{"compound": "rhombohedral AgBiSe2", "space_group": "R-3m", "system": "+2.4% uniaxial strain along [11-20]", "method": "MACE-MPA-0 (machine-learned potential)", "remark": "without LO-TO splitting", "highest optical phonon frequency at Γ [1/cm]": 146}
{"compound": "KSrTiBiO6", "space_group": "F-43m, no. 216", "system": "constrained to the KSrZrBiO6 lattice", "method": "GGA-PBE", "remark": "doubtful: the gap is so narrow that the bands may be crossed or inverted", "computed band-gap energy [eV]": 0.1}
{"compound": "ordered InAs0.5P0.5", "space_group": "P-4m2, no. 115", "method": "DFT-LDA", "average DOS within approximately ±0.2 eV of the Fermi level [states/eV per atom]": 0.396, "average v_F [10⁵ m/s]": 9.615}
{"compound": "ordered LiBr0.75Cl0.25", "space_group": "Pm-3m, no. 221", "system": "+2.25% shear, axes [001] and [110]", "method": "GGA-PBE", "ΔE vs. the undeformed cell [meV atom⁻¹]": 0.638, "τ_shear [GPa]": 0.456}
{"compound": "monoclinic LiYO2", "system": "uniaxially strained by -2.4% along [010]", "method": "GGA-PBEsol", "lattice constant a [Å]": 6.213, "lattice constant b [Å]": 5.945, "unit-cell parameter c [Å]": 6.328, "ρ_calc [g/cm3]": 4.185, "average nearest-neighbour interatomic distance [Å]": 1.965, "minimum first-shell coordination distance d_min of Y [Å]": 2.191, "experimental value": "LiYO2 (P21/c): a = 6.116, b = 6.189, c = 6.197 Å (structure determination, on the paper's own axes); unstrained LiYO2 (phase not stated): density = 4.12 g/cm³"}
{"compound": "Na2BaMgP2O8", "space_group": "P-3", "system": "-1.5% biaxial strain in the (0001) plane", "method": "GGA-PBE", "strain perpendicular to the (0001) plane [%]": 1.122}
{"compound": "In3AlP4", "space_group": "P-43m", "system": "-1.2% biaxial strain in the (001) plane", "method": "GGA-PBE", "volume [A^3/atom]": 25}
{"compound": "β-cobalt metal", "method": "GGA-PBEsol", "elastic constant C12 [GPa]": 190.3, "elastic constant C44 [GPa]": 168.2, "largest atomic spin magnetic moment [μB]": 1.669, "Poisson's ratio (Voigt–Reuss–Hill average)": 0.285, "longitudinal wave speed c_L in a polycrystal [km/s]": 6.477, "speed of sound (shear waves, polycrystal) [km/s]": 3.549, "experimental value": "C12 = 160 GPa (298 K), C44 = 92 GPa (298 K), Poisson's ratio = 0.337 (β (fcc), 298 K); Co (P63/mmc): transverse speed of sound = 3.04 km/s; Co (cubic close-packed (fcc), nanocrystalline, Fm-3m): ordered moment = 1.8 μB (film, 21.6 nm, for Co, 300 K, SQUID magnetometry); Co (hcp, P63/mmc): longitudinal speed of sound = 5798 m/s, or 5.798 km/s (polycrystal)"}
{"compound": "ordered In0.5Ga0.5N", "space_group": "P3m1, no. 156", "system": "-1% biaxial strain parallel to (10-10)", "method": "GGA-PBEsol", "unit-cell parameter c [Å]": 5.445, "ρ_calc [g/cm3]": 6.666, "average nearest-neighbour interatomic distance [Å]": 1.983, "minimum first-shell coordination distance d_min of N [Å]": 1.913, "maximum distance from N to its first-shell neighbors [Å]": 2.158, "strain perpendicular to the (10-10) plane [%]": 0.814}
{"compound": "HfGeSi2O8", "space_group": "Pmmm", "system": "+1.2% uniaxial strain along [100]", "method": "GGA-PBE", "volume [A^3/atom]": 10}
{"compound": "tetragonal perovskite lead(II) titanate", "system": "uniaxially strained by +1.2% along [001]", "method": "GGA-PBE", "lattice constant a [Å]": 3.829, "unit-cell parameter c [Å]": 4.823, "ρ_calc [g/cm3]": 7.117, "average nearest-neighbour interatomic distance [Å]": 1.990, "minimum first-shell coordination distance d_min of Ti [Å]": 1.742, "maximum distance from Ti to its first-shell neighbors [Å]": 1.742, "experimental value": "unstrained PbTiO3 (P4mm): density = 7.9 g/cm³ (single crystal); unstrained PbTiO3 (tetragonal, P4mm): a = 3.904, c = 4.151 Å"}
{"compound": "AgMg2GaSe4", "space_group": "Pmn2_1, no. 31", "method": "r²SCAN", "volume [A^3/atom]": 26}
{"compound": "TaMnRuAl", "space_group": "F-43m, no. 216", "method": "vdW-DF-cx", "volume [A^3/atom]": 14}
{"compound": "Cs2NaSbCl6", "space_group": "P4/mmm, no. 123", "system": "P4/mmm-ordered, unlike-pair fraction 33%", "method": "GGA-PBEsol", "energy relative to the Fm-3m ordering [meV atom⁻¹]": 54.20}
{"compound": "TaNbV2O10", "space_group": "Pm, no. 6", "method": "GLLB-SC", "remark": "doubtful", "average electron effective mass [m_e]": 1.87}
{"compound": "ordered Ge0.2Si0.8", "space_group": "R-3m, no. 166", "system": "uniaxially strained by -1.5% along [1-100]", "method": "GGA-PBE", "unit-cell parameter c [Å]": 47.87, "ρ_calc [g/cm3]": 2.950, "average nearest-neighbour interatomic distance [Å]": 2.368, "minimum first-shell coordination distance d_min of Ge [Å]": 2.384, "maximum distance from Ge to its first-shell neighbors [Å]": 2.482, "mean transverse normal strain [%]": 0.302}